First-principles data

IrPt2Te6 [C2/m, no. 12]; DFT (LDA) (remark: doubtful: it includes the strain energy of another functional's geometry); formation energy: -0.4 eV per atom
orthorhombic RuB2, -2.4% uniaxial strain along [100]; DFT-PBEsol; volume: 9 Å³ per atom; vs experiment: unstrained RuB2 (Pmmn): volume 8.97 Å³/atom (diffraction)
HfV4N5 [Immm, no. 71]; DFT-PBE; formation energy: -1.3 eV per atom
TiPd [Pm-3m], on the lattice of HfPd; DFT-PBEsol; largest spin moment on one atom: 0.333 μB
LuIn3 [Pm-3m, no. 221]; DFT-PBE; mean Fermi velocity: 7.625 10⁵ m/s; shear modulus (Hill average): 23.10 GPa; Young's modulus (Hill average): 60.60 GPa; elastic constant C11: 82.04 GPa; elastic constant C12: 39.45 GPa; elastic constant C44: 24.38 GPa
TiMoN [P2_1/c, no. 14]; PW91 (remark: doubtful: it includes the strain energy of another functional's geometry); energy relative to the Imma order: -4.803 meV/atom
2H-SnS2 [P-3m1, no. 164]; PBEsol+D3 (remark: without LO-TO splitting); highest zone-center phonon: 338 cm⁻¹; vs experiment: highest zone-centre phonon 339 cm⁻¹ (single crystal, room-temperature far-infrared reflectivity)
CoCl2, sheet, +2.4% biaxial strain in its plane; DFT (LDA); largest spin moment on one atom: 2.412 μB; energy relative to the unstrained cell: 7.532 meV/atom; mean in-plane stress, positive in tension: 1.412 N/m